{"formula": "ordered Pd2Ge0.5Si0.5", "sg": "P-6", "xc": "PBE", "calculated band gap [eV]": 0.00}
{"formula": "ZnCd3O4", "sg": "P-43m", "case": "Mg substituting for Zn, 1 in 4", "expt.": "undoped ZnCd3O4 (alloy, Fm-3m): optical gap = 2.8 eV", "xc": "HSE06", "calculated widest band gap in the vicinity of the Fermi level [eV]": 1.352, "calculated gap between the highest occupied and lowest unoccupied levels [eV]": 1.352}
{"formula": "InSb (indium(III) antimonide)", "sg": "P4/mmm", "expt.": "InSb (zinc blende, F-43m): band gap = 0.24 eV", "xc": "PW91+SOC", "calculated band gap [eV]": 0.00}
{"formula": "tetragonal zirconium oxide", "case": "neutral Zr vacancy, Zr-rich environment, 24 atoms per supercell", "xc": "PET-OMat-S (machine-learned potential)", "defect formation enthalpy ΔH_f [eV]": 16.16}
{"formula": "chalcopyrite silver gallium diselenide", "case": "(110) surface plane, slab thickness = 6.4 Å", "expt.": "bulk AgGaSe2 (I-42d): band gap = 1.8 eV", "xc": "HSE06@PBE", "calculated band gap [eV]": 2.42}
{"formula": "face-centered cubic gold", "expt.": "volume = 16.88 Å³/atom (293 K, diffraction)", "xc": "PBE", "cell volume per atom [Å3/atom]": 18.2}
{"formula": "WMoSi4", "sg": "P2", "case": "Ta substituting for W (site 2 of 3), 1 in 6", "xc": "r2SCAN", "calculated gap between the highest occupied and lowest unoccupied levels [eV]": 0.000}
{"formula": "MnCoB4", "sg": "Pmm2", "xc": "MACE-MPA-0 (machine-learned potential)", "remark": "doubtful: it relaxed to a cell whose proportions differ from the given one's by over 8%", "lowest optical-branch frequency at the BZ center (negative for an imaginary mode) [cm-1]": 216.9}
{"formula": "atokite (Pd3Sn)", "case": "neutral Pd vacancy, Sn-rich environment, 32 atoms per supercell", "xc": "PET-OMat-S (machine-learned potential)", "defect formation enthalpy ΔH_f [eV]": 0.56}
{"formula": "PdAl", "case": "(001)-oriented slab, thickness of about 7 Å, with substitution of the outermost Al by Hf", "xc": "PBEsol", "E_vac − E_F [eV]": 3.72}
{"formula": "MoS2 (molybdenum(IV) sulfide)", "case": "neutral Mo vacancy in a sheet, supercell of 36 atoms at an in-plane biaxial strain of -2.4%", "xc": "PBE", "conduction band minimum below the vacuum level [eV]": 5.35}
{"formula": "W2MoSi4Ge2", "sg": "C2", "xc": "PW91", "cell volume per atom [Å3/atom]": 14.3}
{"formula": "MnAs (manganese monoarsenide)", "sg": "Pnma", "expt.": "MnAs (NiAs type, P63/mmc): saturation moment per atom = 1.7 μB (extrapolated to 0 K, magnetization)", "xc": "PBE", "net magnetic moment μ [Bohr magnetons per atom]": 0.81}
{"formula": "ordered Hf0.5Zr0.5C", "sg": "R-3m", "case": "(10-10) surface plane, slab thickness = 3.8 Å", "xc": "PBEsol", "conduction band minimum below the vacuum level [eV]": 3.25}
{"formula": "ordered W0.5Mo0.5Se2", "sg": "Pmma", "case": "freestanding sheet, layer number N = 1", "xc": "SevenNet-0+D3(BJ) (machine-learned potential)", "energy of cleavage [J/m2]": 0.55}
{"formula": "Li2TiO3 (lithium metatitanate)", "sg": "C2/c", "case": "(010) surface plane, slab thickness = 12.8 Å", "xc": "revPBE", "remark": "doubtful: it includes the strain energy of another functional's geometry", "surface formation energy [J/m2]": 1.80}
{"formula": "ZrSn3S8", "sg": "R-3m", "xc": "PBEsol", "enthalpy of formation [eV/atom]": -0.66}
{"formula": "Sn (elemental tin)", "sg": "P63/mmc", "case": "(0001) surface plane, H-terminated 3.8 Å slab", "xc": "RPBE", "conduction band minimum below the vacuum level [eV]": 4.21}
{"formula": "HfZrMoN3", "sg": "P3m1", "case": "neutral Zr vacancy (site 1 of 2), 48-atom cell, from the pure elements", "xc": "PET-OMAD-S (machine-learned potential)", "defect formation enthalpy ΔH_f [eV]": 3.01}
{"formula": "MoWPt3Au3", "sg": "I4mm", "xc": "r2SCAN", "remark": "doubtful: it includes the strain energy of another functional's geometry", "mixing energy relative to Mo2Pt3Au3 and W2Pt3Au3 in the P4mm structure [meV per atom]": -1.556}
{"formula": "Ta3W3N4", "sg": "P4mm", "xc": "r2SCAN", "a [Å]": 3.030, "lattice constant c [Å]": 12.73}
{"formula": "Li2Be2GeS", "sg": "P4mm", "case": "neutral Be on the Ge site, cell size N_atoms = 24", "xc": "PBE+D3(BJ)", "remark": "doubtful: the moment doesn't fit the electron count, so bands are partly filled on this k-mesh", "net spin magnetization integrated over the cell [μ_B]": 0.666, "maximum spin magnetic moment on a single atom [μ_B]": 0.113}
{"formula": "SbGaSe2Te", "sg": "C2/m", "case": "sheet, 2 layers", "xc": "LDA", "remark": "doubtful: the cells may differ in a second way, such as a distortion that only some of them made, so their differences needn't come from the stated change", "calculated band gap [eV]": 0.26}
{"formula": "Ti2CN", "sg": "Pmmn", "case": "(100) surface, 7.5 Å film", "xc": "PBEsol", "mean nearest-neighbour (NN) spacing [Å]": 2.036, "slab thickness between the outermost nuclei [Å]": 6.026, "shortest interatomic distance [Å]": 1.969}